crystal, space group, system, method, remark, result, lab value
Zr3SnTe8, P63mc, "neutral Te interstitial, 24-atom cell, from the pure elements", PET-OMAD-S (machine-learned potential), -, defect formation energy -0.05 eV, -
Fe14CoGe, Cmmm, "neutral Co-on-Fe antisite (site 1 of 6), 32-atom cell", r2SCAN, -, density of states N(E) averaged over approximately EF ± 0.4 eV 0.518 states/eV per atom; spin polarisation near the Fermi level -37.85 %; net spin magnetisation per cell 76.47 Bohr magnetons; maximum spin magnetic moment on a single atom 2.831 Bohr magnetons, -
La1 O6 Ru2 Sc1, R3, -, r2SCAN, -, volume 12.2 Å³/atom, -
Hf3Zr2Mn, Cmmm, -, TM, -, computed band-gap energy 0.00 eV, -
D019 MoCo3, P63/mmc, "Al substituting for Mo, 1 in 6", HISS, -, density of states N(E) averaged over approximately EF ± 0.4 eV 0.296 states/eV per atom; spin polarisation near the Fermi level 7.25 %; net spin magnetisation per cell 39.09 Bohr magnetons; maximum spin magnetic moment on a single atom 2.315 Bohr magnetons, -
Cs1 Fe1 Li1 S2, Cmme, "Br_S center, site fraction 1/12", LDA, doubtful: it includes the strain energy of another functional's geometry, substitution energy 0.50 eV, -
O2 Sc4 Sn3 Y2, I4/mmm, "(101)-oriented surface, 12.8 Å thick", r2SCAN, -, average distance from each atom to its closest neighbor 2.448 Å; film thickness (nucleus to nucleus) 12.11 Å; minimum distance between any two atoms 2.169 Å, -
Ga7Te10, R32, -, PET-MAD-S 1.6 (machine-learned potential), -, enthalpy of formation -0.42 eV/atom, "formation enthalpy = -958 kJ/mol (relying on a tabulated enthalpy of Ga₂Te₃, at 298 K, by the electromotive force method)"
delafossite CuAlO2, R-3m, "W substituting for Al, 1 in 13", HSE06, -, substitution energy 5.96 eV, -
Pb1 S2 Se1 Sn2, Cmc21, -, GW (G₀W₀@r2SCAN), -, computed band-gap energy 1.10 eV, -
Ge1 Ni5, Cmme, "(110)-oriented surface, 6.0 Å thick", BEEF-vdW, -, WF 5.14 eV, -
Al1 Fe3 Sc2, P63/mmc, "(10-10)-oriented surface, 8.6 Å thick", HSE06, -, magnetic moment per atom 1.00 μB/atom, -